- C₈H₁₀Cl₂O₂Ru (P1̄): HSE06 theoretical bandgap energy 3.6 eV
- CaAgAl₂ intermetallic (R3̄m): r2SCAN theoretical bandgap energy 0.0 eV
- Pb₂MnHF₁₀ (P1̄): r2SCAN+U theoretical bandgap energy 0.1 eV
- Mg₂Cu₄Al₃ intermetallic (Cmce): r2SCAN theoretical bandgap energy 0.0 eV
- PbCoPaO5 (C2/c): HSE06 theoretical bandgap energy 2.8 eV
- TlGdAgTe3 (Cmcm): r2SCAN+rVV10 theoretical bandgap energy 0.0 eV
- Fe2Ni6Pt (C2/m): r2SCAN theoretical bandgap energy 0.0 eV
- ScYSi₄CN₆ (P6₃mc): HSE06 theoretical bandgap energy 3.4 eV
- Hf3Zr3GaSb2 (P-62m): r2SCAN theoretical bandgap energy 0.0 eV
- RbCoBr4 (I41/amd): r2SCAN+U+rVV10 theoretical bandgap energy 1.2 eV
- C₂H₈N₁₀O₄ (P2₁/c): HSE06 theoretical bandgap energy 4.8 eV
- lithium lead copper fluoride (Li₄PbCu₃F₁₂) (Im3̄): HSE06 theoretical bandgap energy 4.9 eV
- vanadium telluride (V₅Te₈) (P3̄m1): r2SCAN+rVV10 theoretical bandgap energy 0.0 eV
- Cr₂Na₂AsSe₆ (C2/m): HSE06 theoretical bandgap energy 0.5 eV
- chromium disulfide (R3̄m): r2SCAN+rVV10 theoretical bandgap energy 0.0 eV
- strontium manganese chromium oxide (Sr₂MnCrO₆) (Fm3̄m): HSE06 theoretical bandgap energy 1.0 eV
- C₂₀H₁₉NO₄S (P1): HSE06 theoretical bandgap energy 3.4 eV
- sodium neptunium tantalum nitride (Na₂NpTaN₄) (P2/m): r2SCAN theoretical bandgap energy 0.5 eV
- Be₂PN₃ (Cmc2₁): HSE06 theoretical bandgap energy 6.3 eV
- lanthanum rhodium oxide (La₄RhO₇) (C2/m): HSE06 theoretical bandgap energy 0.7 eV
- InSb₂S₄F (C2/m): HSE06 theoretical bandgap energy 1.9 eV
- BiFr₄SbCl₁₂ (P4/mmm): r2SCAN+rVV10 theoretical bandgap energy 0.6 eV
- Au₃AlBi₂ intermetallic (Pm): HSE06 theoretical bandgap energy 0.0 eV
- sodium titanium nitride (NaTi₂N₃) (Cmcm): HSE06 theoretical bandgap energy 0.8 eV
- V₆Ga₅ intermetallic (P6₃/mmc): r2SCAN theoretical bandgap energy 0.0 eV
- aluminium orthophosphate-11 (Ima2): HSE06 theoretical bandgap energy 7.4 eV [experiment: AlPO4 (phase not stated): optical gap 8.1 eV]
- strontium manganese iridium silicide (SrMnIrSi₂) (I4̄m2): HSE06 theoretical bandgap energy 0.0 eV
- RuCd2H6 (Fm-3m): r2SCAN theoretical bandgap energy 3.2 eV
- hafnium zirconium titanium nitride (Hf₂Zr₃TiN₆) (C2/m): HSE06 theoretical bandgap energy 0.0 eV
- potassium copper thorium sulfide (K₂Cu₂ThS₄) (C2/m): HSE06 theoretical bandgap energy 1.9 eV [experiment: optical gap 2.17 eV (at an unstated temperature, by optical spectroscopy)]
- lithium thallium bromide (LiTlBr₄) (I4̄): HSE06 theoretical bandgap energy 2.8 eV
- Rb4CuAgP2 (C2/m): HSE06 theoretical bandgap energy 1.8 eV